Simulation summary

| Compound | Space group | Case | Functional | Remark | Result | measured |
|---|---|---|---|---|---|---|
| orthorhombic Pt3Cd3Ga2 | Pmm2, No. 25 | - | DFT (PBEsol) | - | density 13.08 g/cm3; avg. NN distance rNN 2.732 Å; a 4.323 Å; lattice constant b 5.784 Å; cell length c 5.390 Å; avg. 1NN shell distance (Ga site) 2.770 Å | - |
| hexagonal Cd3B2Ge3C2 | P-6m2, No. 187 | - | DFT (PBE) | - | average volume per atom 16.0 A^3/atom | - |
| tetragonal VRh2Sn | I4/mmm, No. 139 | - | SCAN | - | average volume per atom 14.9 A^3/atom | volume = 15.04 Å³/atom (diffraction) |
| ferroelectric orthorhombic hafnium oxide | - | -1% uniaxial strain along [100] | HSE06@PBE | - | computed minimum direct band gap 6.593 eV | unstrained HfO2 (monoclinic, P21/c): smallest direct gap = 5.61 eV (powder, 300 K, diffuse reflectance) |
| GaInO3 | R32 | - | HSE06@PBE | - | computed minimum direct band gap 3.373 eV | GaInO3 (β-Ga2O3 type, C2/m): band gap = 3.3 eV (approximate) |
| CrGaO3 | R32 | +2.25% biaxial strain in the (0001) plane | PBE+U | - | magnetic moment per atom 0.00 μB per atom | - |
| SiSn | Cm | - | PET-OMAD-S (machine-learned potential) | - | average volume per atom 21.1 A^3/atom | - |
| LiFeS2O8 | C2/m | +1.5% biaxial strain in the (100) plane | PBE+U | - | magnetic moment per atom 0.42 μB per atom | - |
| orthorhombic TiTaSiGe | Pmm2, No. 25 | -2% uniaxial strain along [010] | DFT-LDA | - | computed energy band gap 0.00 eV | - |
| TeO2 | P43212 | - | SCAN | doubtful: it includes the strain energy of another functional's geometry | ΔE relative to P212121 -3.22 meV/atom | - |
| hexagonal Ba2CuS3 | P-6, No. 174 | at 3 GPa | DFT (PBE) | - | magnetic moment per atom 0.16 μB per atom | - |
| monoclinic Ga2Al3N2As3 | Cm, No. 8 | - | MACE-MPA-0+D3(BJ) (machine-learned potential) | doubtful: it relaxed to a cell whose proportions differ from the given one's by over 8% | average volume per atom 16.8 A^3/atom | - |
| monoclinic W2Mo2Te5SSe2 | Cm, No. 8 | - | r2SCAN+rVV10 | - | E_f -0.39 eV per atom | - |
| MoCo2Al | Fm-3m | -3% uniaxial strain along [001] | r2SCAN meta-GGA | - | electronic DOS in a window of about ±0.2 eV centered on the Fermi energy 0.532 states/eV per atom; ⟨vF⟩ 3.224 10⁵ m/s; DOS spin polarization near EF 91.63 %; maximum local spin moment 1.318 Bohr magnetons | - |
| orthorhombic BaCoSO | Cmcm, No. 63 | +1% biaxial strain in the (100) plane | WC | - | magnetic moment per atom 0.75 μB per atom | - |
| cubic MgIn3 | Pm-3m, No. 221 | - | DFT (PBEsol) | - | elastic stiffness coefficient c44 11.40 GPa; Poisson's ratio νH in the Hill approximation 0.403; vL (polycrystal) 3.022 km/s; polycrystalline shear wave velocity 1.220 km/s; Debye temperature from elastic constants 142.9 K | - |
| orthorhombic BC2N | Pmm2, No. 25 | -2.25% biaxial strain in the (100) plane, other dimensions held | SevenNet-0+D3(BJ) (machine-learned potential) | - | minimum optical phonon frequency ω_min at the Γ point (imaginary modes negative) 652.2 cm-1 | - |
| rhombohedral GaAlO3 | R32, No. 155 | - | HSE06@PBE | - | computed minimum direct band gap 5.890 eV | GaAlO3 (alloy, R-3c): band gap = 6.45 eV (film, XPS energy-loss onset) |
| trigonal Sc2YN3 | P-3m1, No. 164 | -0.5% biaxial strain in the (0001) plane | DFT (PBEsol) | - | average volume per atom 12.1 A^3/atom | - |
| cubic Ca3CS | Pm-3m, No. 221 | - | PBEsol+D3(BJ) | without LO-TO splitting | ω_max(Γ) 419 cm-1 | - |
| tetragonal IrCr2O6 | P4_2/mnm, No. 136 | - | r2SCAN meta-GGA | - | magnetic moment per atom 0.34 μB per atom | - |
| In3GaP4 | P-43m | - | DFT-LDA | - | computed minimum direct band gap 0.401 eV | In0.75Ga0.25P (P63mc): band gap = 1.6 eV (nanostructure, 10 K, photoluminescence assigned to band-to-band emission) |
| InGaSe3 | C2/m | - | DFT (PBEsol) | - | average volume per atom 24.4 A^3/atom | - |
| monoclinic HgMg7S6Se2 | Cm, No. 8 | - | SevenNet-l3i5+D3(BJ) (machine-learned potential) | - | minimum optical phonon frequency ω_min at the Γ point (imaginary modes negative) 26.64 cm-1 | - |
| Ge2PBr | - | two-dimensional crystal, +1.2% uniaxial strain along a shortest lattice vector | SCAN | - | ionization potential (IP) 5.73 eV | - |
| monoclinic Ta3Nb3C2N4 | Pm, No. 6 | - | DFT (PBE) | - | average volume per atom 11.8 A^3/atom | - |
| tetragonal Mn3Co2Ni | P4/mmm, No. 123 | -1.6% biaxial strain in the (001) plane | DFT (PBE) | - | magnetic moment per atom 2.15 μB per atom | - |
| cubic CsBi2 | Fd-3m, No. 227 | - | r2SCAN+D4 | doubtful | electronic DOS in a window of about ±0.2 eV centered on the Fermi energy 0.690 states/eV per atom | - |
| MgZnSe2 | P4/mmm | +6.75% shear strain between [110] and [001] | MS2 | - | energy difference ΔE with respect to the unstrained lattice 12.30 meV/atom; shearing stress 2.961 GPa | - |
| AuCu2Ti | F-43m | - | EAM (force field) | without LO-TO splitting | ω_max(Γ) 232 cm-1 | - |
| fluorite-type PtGa2 | Fm-3m, No. 225 | - | PET-MAD-S 1.6 (machine-learned potential) | - | bulk modulus 109 GPa | - |
| cubic AuHg3 | Pm-3m, No. 221 | - | DFT (PBEsol) | - | density 16.07 g/cm3; avg. NN distance rNN 3.079 Å; a 4.354 Å; Hg-site bond length averaged over the 12 nearest neighbours 3.079 Å | - |